DFT results

formula; space group; system; theory; result; lab value
tungsten mononitride; P63/mmc; -; DFT-PBE; average volume per atom 10.3 Å³/atom; WN (P-6m2): volume = 10.23 Å³/atom (diffraction)
Ta3NbNi8; P3m1; shear strain of +1.5% between the [0001] and [1-100] directions; DFT (r2SCAN); "density of states within about 0.4 eV of the Fermi energy 1.230 states/eV per atom; energy difference ΔE with respect to the unstrained lattice 0.728 meV/atom; τ_shear 1.235 GPa"; -
Mg2TeSe; P-6m2; -; DFT-PBE; bulk elastic modulus 52 GPa; -
hafnia; Pca21; -; SCAN; calculated band gap 4.89 eV; HfO2 (monoclinic, P21/c): band gap = 5.7 eV
NbSeTe; P-6m2; -; rev-vdW-DF2; density of states within about 0.2 eV of the Fermi energy 1.097 states/eV per atom; -
Cu2Ga2HfSnO8; Imm2; -; DFT (LDA); "density of states within about 0.4 eV of the Fermi energy 0.355 states/eV per atom; spin polarisation near the Fermi level -21.82 %; maximum atom-resolved spin moment 0.139 μ_B"; -
titania; P42/nmc; -; CHGNet 0.3.0 (machine-learned potential); average volume per atom 10.4 Å³/atom; TiO2 (P42/mnm): volume = 10.39 Å³/atom (300 K, diffraction)
platinum silicide; F-43m; -; DFT (r2SCAN); average volume per atom 19.5 Å³/atom; PtSi (Pnma): volume = 14.79 Å³/atom (diffraction)